Calculated properties

formula, symmetry, experiment, functional, result
DyCuS2, Pnma, -, r2SCAN, Dy 5d electron count per atom (filled states) 1.9; Cu 3d electron count per atom (filled states) 9.7; occupied Cu 3d band centre relative to the VBM -1.86 eV; S 3p electron count per atom (filled states) 4.8; occupied S 3p band centre relative to the VBM -3.26 eV
AcBeNpN3, P21/m, -, HSE06, computed smallest direct gap 0.85 eV
HfZr2, P-62m, -, r2SCAN, ΔEf 0.0 eV atom⁻¹
olivine LFP, -, "bulk modulus 91.5 GPa (olivine, powder, equation of state)", r2SCAN+U, linear pressure coefficient of Eg -1.7 meV/GPa; computed volume deformation potential of the band gap aV 0.17 eV; computed aV (lowest direct gap) 0.19 eV; volume scaling exponent of the magnetic moment 0.04; bulk modulus of elasticity 99.0 GPa